First-principles data

crystal & symmetry & case & measured & functional & result \\
\hline
33R-silicon carbide & R3m & +3% uniaxial strain along [11-20] & unstrained SiC (P3m1): volume 10.35 Å³/atom (diffraction) & GGA-PBEsol & volume 10.6 Å³ per atom \\
NbMoSe₂Te₂ & - & 2D form, -3% biaxial strain in its plane & - & r2SCAN+rVV10 & density of states within about 0.2 eV of the Fermi level 0.358 states/eV per atom \\
InSb (indium antimonide) & P6₃/mmc & - & - & r²SCAN & density of states within about 0.4 eV of the Fermi level 0.519 states/eV per atom; energy relative to the wurtzite structure 218.1 meV/atom \\
Ag₆STeI₂ & C2 & -0.75% uniaxial strain along [001] & - & GGA-PBE & hole mass (harmonic mean over directions) 0.857 m_e; energy relative to the unstrained cell 0.073 meV/atom; uniaxial stress, positive in tension -0.122 GPa \\